Computed values

| Compound | Space group | Theory | V/N [Å3/atom] | observed |
|---|---|---|---|---|
| rock-salt ScSe | Fm-3m | GGA-PBEsol | 19.6 | volume = 20.09 Å³/atom (diffraction) |